Simulation summary

## γ′-TaCo₃
PBEsol+DMFT results
calculated band-gap energy: 0.00 eV

## hexagonal U₂N₃
OFR2 results
calculated band-gap energy: 0.00 eV

## CdHgV2O6 (P1), P1 order with 100% unlike pairs
HSE12s results
calculated band-gap energy: 1.33 eV

## PuSi (Fm-3m)
PBEsol+SOC results
remark: not the ground state
calculated band-gap energy: 0.00 eV

## CdZn₅S₆ (#146), +4.5% uniaxial strain along [11-20]
PBEsol+U results
calculated band-gap energy: 1.93 eV

## ZrPt₂SSe₅ (#156)
N12-SX results
calculated band-gap energy: 0.45 eV

## LaTaN₂O (#69), +1.5% biaxial strain in the (001) plane, other dimensions held
HSE06 results
calculated band-gap energy: 1.52 eV
observed: unstrained LaTaN2O (monoclinic perovskite, C2/m): band gap = 1.95 eV (powder, UV-vis diffuse reflectance)

## Ga₂BPAs₂ (#44)
evGW0@r2SCAN results
calculated band-gap energy: 1.10 eV

## NiAuCuIn (#131)
HSE06 results
calculated band-gap energy: 0.00 eV

## SnZnSe₂ (#156), at 2 GPa
LC-ωPBE results
calculated band-gap energy: 4.44 eV

## PtPdHgIn (#47), at 16 GPa
PBEsol results
calculated band-gap energy: 0.00 eV

## Ba4PbSeI2 (P2/m)
PBEsol results
calculated band-gap energy: 0.00 eV

## Ga₂Si₂O₇ (#12)
GW (G₀W₀@PBEsol) results
calculated band-gap energy: 6.03 eV

## CaCuTe₂ (#123), on the lattice of CaAgTe2
TPSS results
calculated band-gap energy: 0.00 eV

## RuNiAl₂ (#123), +3% biaxial strain in the (100) plane
HSE06 results
calculated band-gap energy: 0.00 eV

## Na₂LiAsSe₄ (#82)
TASK results
calculated band-gap energy: 1.86 eV

## Ca₄P₂ClI (#166)
PBEsol results
calculated band-gap energy: 1.42 eV

## Pt₆CdAl (#123)
r2SCAN results
calculated band-gap energy: 0.00 eV

## Ca₂N₂Br (#15), +1% biaxial strain in the (010) plane
HSE06 results
calculated band-gap energy: 0.00 eV

## Mg₂Cd₂Se₃Te (#5)
r2SCAN results
calculated band-gap energy: 1.98 eV

## ScInAl₂N₄ (#156), -1% uniaxial strain along [0001]
PBE0 results
calculated band-gap energy: 3.64 eV

## S (#15), at 4 GPa
rev-vdW-DF2 results
calculated band-gap energy: 1.64 eV
observed: S (orthorhombic, Fddd) at ambient pressure: band gap = 2.6 eV

## CrGe₂ (#180)
TASK results
calculated band-gap energy: 0.42 eV

## SnPt₂Se₆ (#12), -0.5% uniaxial strain along [010]
HSE06+D3(BJ) results
calculated band-gap energy: 0.99 eV